Simulation summary

rhombohedral ordered In$_{0.4}$Ga$_{0.6}$As (space group #160), (11$\bar{2}$0) surface plane, d$_{slab}$ = 6.3 Å
functional: GGA-PBE
calculated smallest direct gap: 0.746 eV
measured: In0.4Ga0.6As (alloy, F-43m): band gap 0.9 eV (polycrystal, direct, n-type, extrapolated to 0 K, optical absorption)

chalcopyrite silver gallium selenide, (110) surface plane, d$_{slab}$ = 8.4 Å
functional: GGA-PBEsol
electron affinity: 4.29 eV

In2Al3PAs4 (space group Imm2), (010) surface, 6.2 Å film
functional: GGA-PBE
remark: doubtful: the gap is so narrow that the bands may be crossed or inverted
calculated smallest direct gap: 0.492 eV

rhombohedral ordered CdS$_{0.8}$Se$_{0.2}$ (space group #160), (11$\bar{2}$0) surface plane, d$_{slab}$ = 6.2 Å
functional: PET-OMAD-S (machine-learned potential)
surface energy: 0.43 J/m²

orthorhombic Fe$_{2}$AlB$_{2}$ (space group #65)
functional: GGA-PBE
lattice constant a: 2.915 Å
lattice constant b: 11.02 Å
lattice constant c: 2.852 Å
measured: a = 2.926, b = 11.028, c = 2.866 Å (powder X-ray diffraction, on the paper's own axes)

nickel, (110) surface plane, d$_{slab}$ = 6.1 Å
functional: GGA-PBEsol
surface energy: 2.68 J/m²
measured: Ni (Fm-3m): mean surface energy 2.28 J/m² (solid-vapor surface)

hexagonal Hf$_{3}$Rh$_{3}$Si$_{2}$Ge (space group #174)
functional: MACE-MPA-0 (machine-learned potential)
bulk modulus: 190 GPa

TiNb2MoSi8 (space group C222)
functional: SCAN
remark: doubtful: it includes the strain energy of another functional's geometry
formation energy: -0.46 eV per atom

trigonal TiSSe (space group #156), neutral interstitial Se, vs. pure elements, 27 atoms/cell
functional: LDA
formation energy: 2.58 eV

hexagonal CaMg$_{4}$Hf (space group #187), Y-for-Ca substitution, x_Y = 16.7%
functional: TPSS
density of states within about 0.4 eV of the Fermi level: 0.988 states/eV per atom

tetragonal NaLaHfZrO$_{6}$ (space group #82)
functional: GGA-PBE
density: 6.394 g/cm³
mean distance to the nearest neighbour: 2.185 Å
lattice constant a: 5.726 Å
lattice constant c: 8.359 Å
mean distance from Zr to its 6 nearest neighbours: 2.101 Å
mean distance from Hf to its 6 nearest neighbours: 2.089 Å

zinc blende boron phosphide, (110) surface plane, d$_{slab}$ = 16.1 Å
functional: GGA-PBE
ionization energy: 5.50 eV

Ir2Pd3 (space group Immm), (001) surface, 6.8 Å film
functional: GGA-PBE
work function: 4.65 eV

rhombohedral ordered TiCl$_{1.5}$Br$_{1.5}$ (space group #146), 2D sheet, 1L nanosheet
functional: r2SCAN+rVV10
remark: doubtful
electron affinity: 5.15 eV

TiW4 (space group Fmmm), (010) surface, 6.7 Å film
functional: GGA-PBEsol
mean distance to the nearest neighbour: 2.681 Å
distance between the film's outermost nuclei: 4.570 Å
shortest distance between two atoms: 2.657 Å

orthorhombic ordered Ge$_{0.5}$Si$_{0.5}$O$_{2}$ (space group #65), (010) surface plane, d$_{slab}$ = 12.3 Å
functional: MS2
remark: doubtful: it includes the strain energy of another functional's geometry
surface energy: 1.15 J/m²